[DFT (r2SCAN)] Pb2SSe (C2/m): cell volume per atom = 28 Å³ per atom
[DFT (PBE)] Hg2Cd2S2TeSe (Pm), uniaxial strain ∥ [001]: +0.8%: cell volume per atom = 30 Å³ per atom
[rigid-ion Morse (force field)] SnTiBa2O6 (P4/mmm), (110)-plane biaxial strain: -2%: cell volume per atom = 13 Å³ per atom
[rev-vdW-DF2] SnGe3Se3Te (Pm): cell volume per atom = 26 Å³ per atom
[PET-OMAD-S (machine-learned potential)] AgGeAs (P4_2/mmc): cell volume per atom = 22 Å³ per atom
[DFT (PBEsol)] SnNiAg2 (P4/nmm), (001)-plane biaxial strain: -1.5%: cell volume per atom = 16 Å³ per atom
[PET-OMat-S (machine-learned potential)] α-disodium disulfide: cell volume per atom = 23 Å³ per atom [lab value: NaS (R-3m): volume = 26.23 Å³/atom (diffraction)]
[DFT (PBE)] CuPt-ordered GaInSb2: cell volume per atom = 33 Å³ per atom
[RPBE+D3] Sn2AgAuLi2 (P-6m2), (0001)-plane biaxial strain: +2%: cell volume per atom = 20 Å³ per atom
[DFT (PBE)] Ga2NP (P3m1): cell volume per atom = 16 Å³ per atom
[PET-OMAD-S+D3(BJ) (machine-learned potential)] Mg4CdS4Te (R3m), (0001)-plane biaxial strain: -2%: cell volume per atom = 23 Å³ per atom
[DFT (PBE)] B1 scandium monoarsenide, (001)-plane biaxial strain: +1%: cell volume per atom = 21 Å³ per atom [lab value: unstrained ScAs (Fm-3m): volume = 20.39 Å³/atom (diffraction)]